Simulation summary

When tetragonal YNbO4 [I41/a] is calculated with mBJ, the calculated band gap is 4.61 eV. When YNbO4 (monoclinic fergusonite, C2/c) is measured, the band gap is 4.55 eV (powder, UV-vis diffuse reflectance). We ran HSE06 on Y₃HfO [Pm3̄m] and found that its calculated band gap is 0.00 eV. When Hf₂TaNbCr₈ [P4̄m2] (1 + 1 superlattice) is calculated with TM, the calculated band gap is 0.00 eV. We ran WC on tetragonal germanium arsenide and found that its calculated band gap is 0.00 eV. Measurements on GeAs (monoclinic layered, C2/m) find a band gap of 0.8 eV (single crystal, 77 K, scanning tunnelling spectroscopy).